{"compound": "Hf2Nb2CrN5", "space_group": "No. 139", "system": "+1.2% biaxial strain in the (001) plane", "method": "PBE", "magnetization M [μB per atom]": 0.21}
{"compound": "ZnSn2PbO4", "space_group": "No. 107", "method": "PBE", "electron band mass [m0]": 0.49}
{"compound": "Al3PAsSb", "space_group": "No. 8", "method": "PET-OMat-S (machine-learned potential)", "incompressibility [GPa]": 63}
{"compound": "rock-salt NaCl", "space_group": "Fm-3m", "method": "LDA", "average electronic part of the relative permittivity": 2.679, "polarization-averaged long-wavelength refractive index": 1.637, "optical anisotropy Δn (n_e − n_o)": 0.000, "expt.": "electronic permittivity = 2.25 (NaCl structure, square of refractive index), refractive index = 1.544 (halite, cubic, at 589 nm)"}
{"compound": "HfZrN2", "space_group": "No. 164", "method": "HSE06", "calculated band-gap energy [eV]": 0.00}
{"compound": "SnGe3Se4", "system": "2D slab", "method": "HSE06@PBE", "remark": "doubtful", "CBM depth below vacuum [eV]": 3.16}
{"compound": "PdPtF6", "space_group": "No. 148", "method": "r²SCAN+rVV10", "N(E) within ~0.2 eV of E_F [states/eV per atom]": 1.068}
{"compound": "In3GaP4", "space_group": "No. 38", "system": "at 6 GPa", "method": "PBE0", "calculated band-gap energy [eV]": 2.40, "expt.": "In0.75Ga0.25P (P63mc): band gap = 1.6 eV (nanostructure, 10 K, photoluminescence assigned to band-to-band emission)"}